Ga2GeTe in P-4m2, (001) surface
functional: r2SCAN+rVV10
surface energy: 0.87 J/m^2

YNi4Ge2 in Pnma
functional: DFT-r2SCAN
shear modulus of elasticity: 42 GPa
E: 114 GPa

BaCuSeF in P4/nmm, (1 0 2)-oriented surface
functional: DFT-r2SCAN
VBM depth below vacuum: 3.17 eV
measured: BaCuSeF (P4/nmm): ionisation energy 5.17 eV (film, XPS/UPS)

strontium tantalum gallium silicate in P321
functional: DFT-r2SCAN
clamped-ion permittivity ε∞ computed with the r2SCAN functional: 3.23

ScTa4C5 in R-3m
functional: DFT-r2SCAN
E_f: -0.75 eV per atom

Th2Cu2Sn in Cmmm
functional: DFT-r2SCAN
total magnetic moment per atom: 0.00 μ_B/atom

Lu2ZrO5 in Cmcm, (1 0 0)-oriented surface
functional: DFT-r2SCAN
surface energy: 1.03 J/m^2

Sr2Al2O5 in Pbca
functional: DFT-HSE06
E_f: -3.07 eV per atom